{"compound": "Sn3GeO8", "space_group": "P-4m2", "system": "at 2.5 GPa", "method": "DD-r²SCANH", "calculated band gap Eg [eV]": 4.25}
{"compound": "Lu2C3N6", "space_group": "R32, rhombohedral", "system": "ε_biax = +2.25% in the (10-10) plane", "method": "r²SCAN", "cell length c [Å]": 15.26, "ρ_calc [g/cm3]": 4.633, "⟨dNN⟩ [Å]": 1.418, "shortest N nearest-neighbour distance [Å]": 1.225, "maximum first-shell N–neighbour separation r_max [Å]": 1.226, "strain perpendicular to the (10-10) plane [%]": -3.403, "experiment": "unstrained Lu2C3N6 (R32): a = 6.273, c = 14.681 Å (293 K, diffraction)"}